LiPt$_5$ (space group C2/m, #12) was studied in r²SCAN, where its formation enthalpy equals -0.28 eV per atom.

Within GGA-PBEsol, TaRh2Zn (space group I4/mmm) is found to have a formation enthalpy of -0.59 eV per atom.

Experiment gives TiB2 (P6/mmm) a formation enthalpy of -323.9 kJ/mol. titanium diboride (space group I4$_1$/amd, #141) was studied in MACE-MPA-0 (machine-learned potential), where its formation enthalpy equals -1.03 eV per atom.

AlIr$_2$TiY (space group I$\bar{4}$m2, #119) was studied in MACE-MPA-0 (machine-learned potential), where its formation enthalpy equals -0.89 eV per atom.

Bi$_2$RuFeLa$_6$ (space group R3m, #160) was studied in HSE, where its formation enthalpy equals -0.43 eV per atom.

Within revTPSS, Cd2Pb2ZnSe5 (space group R3m) (remark: doubtful: it includes the strain energy of another functional's geometry) is found to have a formation enthalpy of -0.44 eV per atom.

Within r²SCAN, Cu$_2$ScYO$_2$S$_2$ (space group P4mm, #99) is found to have a formation enthalpy of -2.18 eV per atom.

Sn$_2$Ge$_3$SeTe$_4$ (space group Imm2, #44) was studied in r²SCAN, where its formation enthalpy equals -0.12 eV per atom.

W$_2$VCN$_2$ (space group Amm2, #38) was studied in GGA-PBEsol, where its formation enthalpy equals -0.55 eV per atom.

Within r2SCAN+D3(BJ), Al2NP (space group P-4m2) is found to have a formation enthalpy of -0.94 eV per atom.

NbY$_6$S$_{12}$ (space group R$\bar{3}$, #148) was studied in GGA-PBEsol, where its formation enthalpy equals -1.79 eV per atom.

GaSb$_3$SeTe$_5$ (space group Pm, #6) was studied in r2SCAN+D3(BJ), where its formation enthalpy equals -0.18 eV per atom.

Within r²SCAN, Ga$_3$In$_2$BN$_6$ (space group Pmm2, #25) is found to have a formation enthalpy of -0.29 eV per atom.

SrBi2O6 (space group P-31m) was studied in MACE-MPA-0 (machine-learned potential), where its formation enthalpy equals -1.54 eV per atom.

Within r2SCAN+D3(BJ)-ATM, IrRu$_5$Ti$_2$ (space group Amm2, #38) is found to have a formation enthalpy of -0.32 eV per atom.

ZnAg3Zr4Bi4 (space group I4mm) was studied in HSE, where its formation enthalpy equals -0.23 eV per atom.

ordered Zr$_2$In$_{0.5}$Al$_{0.5}$ (space group P$\bar{6}$m2, #187) was studied in MACE-MPA-0 (machine-learned potential), where its formation enthalpy equals -0.30 eV per atom.

Within rev-vdW-DF2, In4AuAs5 (space group Imm2) is found to have a formation enthalpy of -0.04 eV per atom.

Within GGA-PBEsol, GaAl$_4$P$_4$As (space group Imm2, #44) is found to have a formation enthalpy of -0.51 eV per atom.

Within SOGGA, Zr$_2$V (space group P6/mmm, #191) is found to have a formation enthalpy of 0.28 eV per atom.

Within PET-MAD-S 1.6 (machine-learned potential), ZnSn4Se5 (space group I4) is found to have a formation enthalpy of -0.43 eV per atom.

Within r²SCAN, MgBeSe$_2$ (space group I$\bar{4}$2d, #122) is found to have a formation enthalpy of -1.16 eV per atom.

Within r2SCAN+SOC, Ag$_4$ScZr$_3$ (space group I4mm, #107) is found to have a formation enthalpy of -0.16 eV per atom.

Within MS1, Sn$_2$FeMn (space group Fm$\bar{3}$m, #225) is found to have a formation enthalpy of 0.22 eV per atom.

Hg$_2$Li$_2$Fr$_2$Te$_3$Se (space group C2, #5) was studied in vdW-DF-cx (remark: doubtful: it includes the strain energy of another functional's geometry), where its formation enthalpy equals -0.79 eV per atom.

Within LDA, Rb2Ag2ThO4 (space group C2/m) is found to have a formation enthalpy of -1.97 eV per atom.

AlAgNaF$_6$ (space group C2, #5) was studied in GGA-PBEsol, where its formation enthalpy equals -2.52 eV per atom.

Within GGA-PBEsol, LaSr$_2$BaO$_4$ (space group Cm, #8) is found to have a formation enthalpy of -2.77 eV per atom.

BaAs$_2$ (space group P2$_1$/m, #11) was studied in r²SCAN, where its formation enthalpy equals -0.95 eV per atom.

Within PET-OMAD-S (machine-learned potential), ZnGa$_2$GeN$_4$ (space group I$\bar{4}$, #82) is found to have a formation enthalpy of -0.46 eV per atom.

Within rSCAN, Ca2KRbSb2 (space group P4mm, tetragonal) is found to have a formation enthalpy of -0.96 eV per atom.

In$_5$NP$_2$As$_2$ (space group R3m, #160) was studied in LDA (remark: doubtful: it includes the strain energy of another functional's geometry), where its formation enthalpy equals -0.07 eV per atom.